Computed values

crystal  symmetry  case  theory  remark  highest phonon wavenumber at q = 0 (without LO–TO splitting) [cm^-1]  experiment
AgIn2AsS4  Pmn21  -  MACE-MPA-0 (machine-learned potential)  doubtful: it relaxed to a cell whose proportions differ from the given one's by over 8%; without LO-TO splitting  347  -
Ir$_{2}$NiSn  P4/mmm  -  hybrid DFT (HSE06)  without LO-TO splitting  232  -
COS  R3m  at 4.5 GPa  optB88-vdW  without LO-TO splitting  1949  COS (R3m): highest zone-centre phonon = 2004 cm⁻¹ (film, 65 K, infrared transmission at normal incidence)
Fe$_{4}$CoZn$_{5}$  P4/mmm  -  SevenNet-l3i5 (machine-learned potential)  without LO-TO splitting  274  -
ZrSn4S4Se6  P3m1  -  PET-OMat-S+D3(BJ) (machine-learned potential)  without LO-TO splitting  327  -
HfTi2N3  C2/m  -  PET-OMat-S (machine-learned potential)  without LO-TO splitting  599  -
Fe$_{3}$Co$_{2}$Pt$_{6}$Ni  Amm2  -  PET-OMat-S (machine-learned potential)  without LO-TO splitting  268  -
ScTiFe$_{2}$C  P4/mmm  -  PET-OMat-S (machine-learned potential)  without LO-TO splitting  671  -